With hybrid DFT (HSE06), we obtain for MnInAlS4 in No. 62 a calculated band gap of 1.78 eV.
Calculations on Ba2BiNbO6 in R-3 with hybrid DFT (HSE06) yield a calculated minimum vertical gap between the valence and conduction bands of 3.18 eV. When Ba2BiNbO6 (double perovskite, R-3) is measured, the smallest direct gap is 3.24 eV (film, UV-vis transmission and reflection).